Calculated properties

r2SCAN gives AgZn2AlSe4 (space group I-42m, #121) an atomic volume of 24 Å³ per atom.

r2SCAN+rVV10 predicts that NbV2S6 (space group C2/m, #12) has an atomic volume of 19 Å³ per atom.

r2SCAN+rVV10 predicts that a random mixed crystal of Cd0.875Sn0.125Se (space group P63mc, #186) (remark: The cell didn't keep the structure that is given, since its atoms moved up to 0.9 Å from their sites, so its values are those of a distorted form) has an atomic volume of 29 Å³ per atom.

r2SCAN+rVV10 gives a random mixed crystal of InGaP (In fraction 0.369) (space group F-43m, #216) an atomic volume of 22 Å³ per atom.

r2SCAN+rVV10 predicts that a random mixed crystal of AgIn0.75Ga0.25Se2 (space group I-42d, #122) has an atomic volume of 27 Å³ per atom.

r2SCAN gives a random mixed crystal of AlNb0.1Ta0.9O4 (space group C2/m, #12) an atomic volume of 12 Å³ per atom.

r2SCAN gives paramontroseite VO2 (space group Pnma) an atomic volume of 11 Å³ per atom. Experiment gives VO2 (Pnma) a volume of 11.21 Å³/atom (diffraction).

r2SCAN+rVV10 predicts that a random alloy of Cu2ZnGeTe3.75S0.25 (space group I-4) has an atomic volume of 26 Å³ per atom.

r2SCAN+rVV10 gives Bi3SbTe6 (space group R-3m) an atomic volume of 35 Å³ per atom.

r2SCAN predicts that a random mixed crystal of Cu2Cd0.5Mn0.5SnS4 (space group I-42m, #121) has an atomic volume of 21 Å³ per atom.

r2SCAN predicts that a random mixed crystal of ZrGeSi (Si fraction 0.75) (space group Pnma, #62) has an atomic volume of 18 Å³ per atom.

r2SCAN+rVV10 predicts that a random mixed crystal of Hg0.733Pd0.267Se (space group F-43m, #216) (remark: The cell didn't keep the structure that is given, since its atoms moved up to 1.4 Å from their sites and it was strained by 11%, so its values are those of a distorted form) has an atomic volume of 25 Å³ per atom.